{"compound": "natisite-type Li2TiSiO5", "method": "DFT-HSE06", "energy of formation [eV per atom]": -2.84}
{"compound": "half-Heusler ZrRhBi", "method": "DFT-PBE", "energy of formation [eV per atom]": -0.71}
{"compound": "CrVO4-type FeVO4", "method": "a test of r²SCAN+U's magnetic order (no splitting calculated)", "mean altermagnetic splitting in HSE06 [eV]": 0.000}
{"compound": "orthorhombic Li3CrH2O2", "space_group": "Cmmm, orthorhombic", "method": "PBE0", "volume [Å³ per atom]": 8.0}
{"compound": "tetragonal CrCl2", "space_group": "I4/mmm, tetragonal", "experiment": "CrCl2 (Pnnm): volume 22.88 Å³/atom (diffraction)", "method": "DFT-PBE", "volume [Å³ per atom]": 28.0}
{"compound": "orthorhombic Cs2CoMnS4", "space_group": "Imm2, orthorhombic", "method": "DFT-r2SCAN", "calculated least direct gap [eV]": 0.50}
{"compound": "Sr3NiRu2O9", "space_group": "C2/c", "method": "DFT-r2SCAN", "calculated least direct gap [eV]": 1.34}
{"compound": "tetragonal KNi2P2", "space_group": "I4/mmm, tetragonal", "method": "r²SCAN+rVV10", "density [g/cm³]": 4.02, "energy above competing phases [meV/atom]": 27, "cohesive energy [eV/atom]": 4.12, "states at Fermi level [per eV per atom]": 0.47}
{"compound": "tetragonal CoO", "space_group": "P42/mnm, tetragonal", "experiment": "CoO (cubic, Fm-3m): formation enthalpy -239.3 kJ/mol (298 K)", "method": "r²SCAN+U", "energy of formation [eV per atom]": -1.20}
{"compound": "beta-K2Hg3Ge2S8", "experiment": "volume 25.76 Å³/atom (293 K, diffraction)", "method": "DFT-PBE", "volume [Å³ per atom]": 28.1}
{"compound": "orthorhombic KInTi2O6", "space_group": "Pmc21, orthorhombic", "method": "r²SCAN+U", "net moment [μB per atom]": 0.00}
{"compound": "chalcopyrite AgAlSe2", "space_group": "I-42d", "method": "r²SCAN+rVV10", "net moment [μB per atom]": 0.00}
{"compound": "orthorhombic KSnI3", "space_group": "Cmcm, orthorhombic", "method": "DFT-r2SCAN", "volume [Å³ per atom]": 41.7}
{"compound": "Ba6N3I2Cl", "space_group": "P-3m1", "method": "DFT-r2SCAN", "calculated band gap [eV]": 1.31}
{"compound": "RbLiBeF4", "space_group": "I-4", "method": "DFT-r2SCAN", "net moment [μB per atom]": 0.00}
{"compound": "MnFe3B2", "space_group": "Fmm2", "method": "DFT-r2SCAN", "volume [Å³ per atom]": 9.3}
{"compound": "tetragonal K2EuTa2O7", "space_group": "I4/mmm, tetragonal", "method": "DFT-r2SCAN", "energy of formation [eV per atom]": -3.00}
{"compound": "Lu2CuSe3Br", "space_group": "P3m1", "method": "r²SCAN+rVV10", "net moment [μB per atom]": 0.00}
{"compound": "BrF5", "space_group": "I4", "experiment": "BrF5 (solid): density 3.09 g/cm³ (212 K, solid at melting point)", "method": "DFT-r2SCAN", "density [g/cm³]": 3.21, "energy above competing phases [meV/atom]": 10, "cohesive energy [eV/atom]": 1.94}
{"compound": "hexagonal YMnCo4", "space_group": "P-6m2, hexagonal", "method": "DFT-r2SCAN", "net moment [μB per atom]": 1.59}
{"compound": "cubic HgSiO2", "space_group": "Fd-3m, cubic", "method": "DFT-HSE06", "net moment [μB per atom]": 0.00}
{"compound": "BiPdO2Cl", "space_group": "P4mm", "method": "r²SCAN+rVV10", "density [g/cm³]": 6.69, "cohesive energy [eV/atom]": 3.68}
{"compound": "tetragonal GeWO4", "space_group": "I41/a, tetragonal", "method": "DFT-r2SCAN", "net moment [μB per atom]": 0.00}
{"compound": "TiCo2Ni", "space_group": "Cmcm", "method": "DFT-r2SCAN", "energy of formation [eV per atom]": -0.25}
{"compound": "tetragonal Mg2NiH6", "space_group": "I4/mmm, tetragonal", "method": "DFT-r2SCAN", "net moment [μB per atom]": 0.00}
{"compound": "tetragonal URhPtGaGe", "space_group": "P4/nmm, tetragonal", "method": "DFT-r2SCAN", "density [g/cm³]": 12.36, "energy above competing phases [meV/atom]": -4, "cohesive energy [eV/atom]": 5.48, "states at Fermi level [per eV per atom]": 0.57}
{"compound": "MgSiO3 majorite", "experiment": "shear modulus 90 GPa (majorite, 298 K); MgSiO3 (phase not stated): Young's modulus 90 GPa (ceramic)", "method": "DFT-r2SCAN", "shear modulus [GPa]": 86, "Young's modulus [GPa]": 220}
{"compound": "tetragonal AgBS2", "space_group": "I-42d, tetragonal", "method": "DFT-r2SCAN", "volume [Å³ per atom]": 16.1}
{"compound": "tetragonal K2HgSnTe4", "space_group": "I-42m, tetragonal", "method": "DFT-r2SCAN", "energy of formation [eV per atom]": -0.70}
{"compound": "monoclinic BiVI5Br", "space_group": "Cc, monoclinic", "method": "r²SCAN+rVV10", "energy of formation [eV per atom]": -0.65}
{"compound": "NaMn4O8", "space_group": "F-43m", "method": "DFT-r2SCAN", "largest atomic moment [μB]": 2.37, "magnetisation [T]": 0.92, "size of the spin polarisation at Fermi level [%]": 100, "lead of parallel spins over the best other order [meV per magnetic atom]": 15}
{"compound": "orthorhombic K2AuOI", "space_group": "Pmma, orthorhombic", "method": "DFT-HSE06", "calculated band gap [eV]": 3.49}